trigonal Ba2ScSe6Ta [P-3m1] was studied in r2SCAN+rVV10, where its formation energy equals -1.75 eV per atom.
Within r²SCAN, LiCaC2N [Cm] (no spin) is found to have a formation energy of -0.55 eV per atom.
monoclinic AlF6Li2Na [Pc] was studied in r2SCAN+rVV10, where its volume equals 9.6 Å³ per atom.
trigonal F6Pb2Sn [P31m] was studied in HSE06, where its theoretical least direct gap equals 3.56 eV.
VCr6Al [P4/mmm] was studied in PBE, where its formation energy equals -0.01 eV per atom.
Within r2SCAN+rVV10, orthorhombic Sb [Imma] is found to have a volume of 30.4 Å³ per atom. In experiments on Sb (R-3m), the volume is 29.96 Å³/atom (4 K, diffraction).
Within r2SCAN+U, cubic F6FeTl3 [Fm-3m] is found to have a theoretical least direct gap of 2.68 eV.
Within r2SCAN+U, MnO2 [I4/m] (element: Li) is found to have a mean binding energy of Li in the voids of 3.12 eV per atom, a mean voltage on filling with Li of 3.12 V, a swelling on filling with Li of 7.8 %, a Li atoms taken up per formula unit of 0.5 and an energy above rivals once filled with Li of 58 meV per atom.